Computed values

Crystal	Symmetry	experimental value	Theory	Remark	Calculated band gap [eV]
BaZnSbF	P4/nmm	-	r2SCAN+rVV10	without spin-orbit coupling	0.00
cadmium diphosphide	I4122	CdP2 (P43212): band gap = 2.06 eV (single crystal, 300 K)	hybrid DFT (HSE06)	-	1.39
InGeTe3	R-3	-	G0W0 with spin-orbit coupling	-	1.06
Ta8Co	I4/mmm	-	r2SCAN+rVV10	-	0.00
AgMg2GaS4	I-42m	-	G0W0 with spin-orbit coupling	-	3.71
K3NaSn3Se8	P4/nbm	K3NaSn3Se8 (tetragonal): band gap = 2.2 eV	hybrid DFT (HSE06)	-	2.40
RbTbSe2	R-3m	-	hybrid DFT (HSE06)	4f levels left out	2.73
GeTeS	P21/c	-	DD-r2SCANH with spin-orbit coupling	-	1.59
DyHCl2	P63/mmc	-	r2SCAN+rVV10	4f levels left out	4.72
La3Si2O	C2/c	-	hybrid DFT (HSE06)	-	0.00
Tm2C2Te	C2/m	-	hybrid DFT (HSE06)	4f levels left out	0.00
TaBr4Cl	P-1	-	hybrid DFT (HSE06)	-	3.07
fergusonite yttrium niobate	C2/c	band gap = 4.1 eV (powder, absorption edge and luminescence excitation)	hybrid DFT (HSE06)	-	5.24
In6WO12	R-3	-	r2SCANh	-	3.62
CuGa3As2Se2	P-4m2	-	DD-r2SCANH with spin-orbit coupling	-	0.76
Pt3Se4	P2/m	-	DFT (r2SCAN)	-	0.00